1. barium aluminum tantalate [#123], neutral vacancy on the Ta sublattice (V_Ta), 40-atom cell: DFT (r2SCAN) calculated maximum gap around the Fermi energy 3.101 eV, calculated energy of the lowest unoccupied state relative to the highest occupied state 0.000 eV
2. zincblende indium monophosphide: DFT (PBE) volume 26.4 Å³ per atom; vs expt.: volume 25.41 Å³/atom (diffraction)
3. Sc₂InN₃ [#139], N-site C (C_N) (next to 4 In and 2 Sc), 1 in 15: SevenNet-0 (machine-learned potential) ΔE_sub 2.29 eV
4. yttrium platinum bismuth [#216], Bi-site Ag (Ag_Bi), 1 in 8: DFT (r2SCAN) lattice parameter a 6.697 Å, mean distance between the dopant and its 4 nearest neighbours 2.953 Å, volume change per atom -0.369 %
5. Pt₃SSe₅ [#157], 2D slab, 2 layers: hybrid DFT (HSE06) calculated energy band gap 0.78 eV
6. Pd₅Pt₃Ge₄Si₄ [#8]: PET-OMAD-S (machine-learned potential) volume 15.3 Å³ per atom
7. SiSn [Cm], (010) surface, 8.4 Å film, hydrogen-capped: AM05 (remark: doubtful: it includes the strain energy of another functional's geometry) γ (relative to bulk and molecular H₂) 0.141 J/m^2
8. ordered AlP₀.₅As₀.₂₅Sb₀.₂₅ [#8]: PET-OMAD-S (machine-learned potential) volume 23.0 Å³ per atom
9. ZnSb2O6 [P42/mnm]: PET-OMAD-S (machine-learned potential) volume 11.5 Å³ per atom; vs expt.: volume 11.19 Å³/atom (diffraction)
10. Zr₃CN₂(010) surface [#71], 4.6 Å film: DFT (PBEsol) calculated energy band gap 0.00 eV
11. NbPt₂ [#71]: DFT (PBE) lattice parameter a 2.832 Å, b-axis length 3.978 Å, c 8.562 Å, mass density 16.63 g/cc, average nearest-neighbor distance 2.812 Å, shortest interatomic distance 2.810 Å; vs expt.: a = 2.801, b = 3.951, c = 8.459 Å (diffraction, on the paper's own axes)
12. NaCdP [#186], neutral P self-interstitial (Pᵢ), 24-atom cell: r²SCANh calculated maximum gap around the Fermi energy 0.464 eV, calculated energy of the lowest unoccupied state relative to the highest occupied state 0.000 eV, net spin magnetic moment per cell 1 μB, maximum site-projected spin moment 0.152 μB
13. TiMoN2 [P-6m2]: DFT-LDA lattice parameter a 2.849 Å, c 5.305 Å, mass density 7.651 g/cc, average nearest-neighbor distance 2.112 Å, shortest interatomic distance 2.110 Å
14. Pd₁₂InPb₃ [#229]: DFT-LDA calculated energy band gap 0.00 eV
15. strontium digallide [#191], neutral vacancy on the Ga sublattice (V_Ga), 24-atom cell, Ga-rich: DFT (r2SCAN) (remark: doubtful) formation energy 1.74 eV
16. vacancy-ordered double perovskite cesium chlorostannate [#225]: DFT (PBE) volume 34.6 Å³ per atom; vs expt.: volume 30.78 Å³/atom (diffraction)